Al4SiC4 in #186, under an applied pressure of 4.5 GPa
functional: r2SCAN
calculated electronic band gap: 1.46 eV
experiment: Al4SiC4 (hexagonal wurtzite-type Al4SiC4, P63mc) at ambient pressure: band gap = 2.5 eV (phase modulated spectroscopic ellipsometry)

MoRePSb3 in #8
functional: HISS
calculated electronic band gap: 0.00 eV

MgSrO4 in #5, under biaxial strain of +0.5% in the (100) plane
functional: WC
calculated electronic band gap: 2.76 eV

YScO3 in Pnma, -3% uniaxial strain along [001], other dimensions held
functional: HSE06
calculated electronic band gap: 6.45 eV
experiment: YScO3 (amorphous): band gap = 6.0 eV (film)

In4PAsSb2 in Aem2
functional: HSE06
calculated electronic band gap: 0.33 eV

Sn3Pd2Ni6Sb in #25, -0.5% [001] uniaxial strain
functional: rMS-RPBEl
calculated electronic band gap: 0.00 eV

C7H4Br2Se in #11
functional: DD-RSH-CAM
calculated electronic band gap: 2.48 eV

Ga4In3P5As2 in R3m, +3% biaxial strain in the (0001) plane, other dimensions held
functional: PBEsol
remark: doubtful: the gap is so narrow that the bands may be crossed or inverted
calculated electronic band gap: 0.03 eV

Sn2HfSiO8 in #71
functional: CAM-B3LYP
calculated electronic band gap: 7.28 eV

Pt5ZnP in P4/mmm
functional: PBEsol
calculated electronic band gap: 0.00 eV

RhNiSi3Ge in P2/m
functional: optPBE-vdW
calculated electronic band gap: 0.00 eV

WRu3CoSi5 in P4mm, +1.2% biaxial strain in the (001) plane
functional: mBEEF
calculated electronic band gap: 0.00 eV

C8H32B6CrO2 in #14, under an applied pressure of 1.5 GPa
functional: HSE06
remark: not the ground state; doubtful: the cells may be in different spin or electronic states, so their differences needn't come from the stated change
calculated electronic band gap: 3.50 eV

NiCo3Ir in #44, under biaxial strain of +1% in the (010) plane
functional: HSE06
calculated electronic band gap: 0.00 eV

Al5BN5P in #8
functional: HSE06
calculated electronic band gap: 1.75 eV

BaAuSeF in P4/nmm, on the lattice of BaAgSeF
functional: PBEsol
calculated electronic band gap: 0.40 eV